Simulation summary

With r²SCAN+U, we obtain for the (100) face of hafnium vanadium oxide (HfV2O7) (space group Pa-3) (on: anion) an adsorption energy E_ads of CH3 on a surface anion of 0.74 eV. With the study of adsorption in HSE06 (starting from r²SCAN's structures), we obtain for scheelite ZrGeO4(001) surface a HSE06 adsorption energy of H of 0.76 eV. Calculations on lanthanum platinum silicide (LaPt5Si3) (space group Cmcm) with DFT (r2SCAN) yield a volumetric mass density of 12.75 g/cm^3, a decomposition energy ΔEd (compound minus competing phases) of 67 meV per atom, an E_coh per atom of 6.12 eV/atom and a density of states at the Fermi level of 0.30 per eV per atom. Calculations on wurtzite InP with hybrid DFT (HSE06) yield a theoretical min. direct gap of 1.42 eV and a theoretical band gap including spin-orbit coupling of 1.38 eV. In the lab, InP (P63mc) shows a band gap of 1.42 eV (nanostructure, 300 K, photoluminescence). With DFT (r2SCAN), we obtain for bismuth magnesium oxide (Bi4MgO8) (space group P-1) a ΔEf of -1.35 eV/atom. With r²SCAN+rVV10, we obtain for In5As3S3 (space group Cm) a theoretical band gap Eg of 1.11 eV. With DFT (r2SCAN), we obtain for the neutral Pd vacancy (V_Pd) in La-Mg-Pd compound La2MgPd2 (space group P4/mbm) a total magnetic moment difference (cell with one vacancy minus perfect cell) of 0.00 μ_B. With band alignment in G0W0 (on r²SCAN's bands), we obtain for the (010) face of magnesium cadmium sulfide (Mg2CdS3) (space group Fdd2) a G0W0 ionization potential of the most stable surface of 7.87 eV and an electron affinity χ at the G_0W_0 level of 3.57 eV. Calculations on hafnium gallium germanide (Hf2GaGe) (space group P2_1/m) with DFT (r2SCAN) yield a modulus of rigidity (G) of 81 GPa and an elastic modulus of 204 GPa. Calculations on scandium selenide (Sc2Se3) (space group Fddd) with hybrid DFT (HSE06) yield a theoretical min. direct gap of 1.48 eV and a theoretical band gap including spin-orbit coupling of 1.30 eV. In the lab, it shows a band gap of 2.13 eV. With DFT (r2SCAN), we obtain for gamma′-TiCo3 a site magnetic moment (max.) of 1.33 μ_B, a μ0M of 0.71 T and an absolute spin polarisation at the Fermi level of 93 %. With DFT (r2SCAN), we obtain for cobalt nickel arsenide (CoNiAs2) (space group P-3m1) a ΔEf of -0.23 eV/atom. Calculations on interstitial O in CoSbS (space group P213) with the study of a defect (r²SCAN, against HSE06's band edges) yield an E_form (mid-gap Fermi level, growth conditions favoring the defect) of 2.56 eV and a ΔEf of the interstitial (EF at mid-gap, μ of the pure element) of 0.21 eV. Calculations on the (21-34) surface of In3CrO6 (space group R-3) with r²SCAN+U+rVV10 yield a semi-local DFT electron affinity (EA) of 3.90 eV and a semilocal IP of 5.69 eV. Calculations on the Mn-Pd-In-Al compound Mn3Pd9In3Al (space group Pm-3m) with DFT (r2SCAN) yield a K0 of 146 GPa. With DFT (r2SCAN), we obtain for cesium strontium chloride (Cs3Sr2Cl7) (space group I4/mmm) a theoretical band gap Eg of 5.63 eV.